First-principles data

| compound | symmetry | functional | result | observed |
|---|---|---|---|---|
| Th4ZnGa3 | Imm2 | DFT (r2SCAN) | heat of formation -0.5 eV per atom | - |
| Ba2TeF2 | I4/mmm | rev-vdW-DF2 | net spin moment 0.0 μB per atom | - |
| Ni2O3 (nickel oxide) | R-3c, rhombohedral | DFT (r2SCAN) | computed band gap E_g 0.0 eV | - |
| Ca3LaGe2 (calcium lanthanum germanide) | Pmc2_1, orthorhombic | DFT-PBEsol | computed band gap E_g 0.0 eV | - |
| HfRuGa intermetallic | P-62m, hexagonal | DFT-PBEsol | K_0 193 GPa | - |
| Pb2WO5 (lead tungsten oxide) | C2/m, monoclinic | DD-RSH-CAM with spin-orbit coupling | computed band gap E_g 4.8 eV | band gap 3.9 eV (powder, UV/Vis reflectance absorption edge) |
| BaGd2NiO5 (barium gadolinium nickel oxide) | Immm, orthorhombic | r2SCAN+U, quasi-harmonic to first order | average linear thermal expansion coefficient at room temperature (r2SCAN+U) 11.9 ppm/°C; average linear CTE (300–1000 K, r2SCAN+U) 13.03 ppm/°C; r2SCAN+U Grüneisen parameter γ at room temperature 1.97; thermal pressure coefficient (∂P/∂T)_V at room temperature (r2SCAN+U) 4.90 MPa/K | - |
| Ba5V5O14 | P-3m1 | DFT (r2SCAN) | maximum local moment m_max 1.65 μ_B; saturation magnetic polarisation J_s 0.03 T; ferromagnetic stabilization energy relative to the lowest competing magnetic order -16 meV per magnetic atom | - |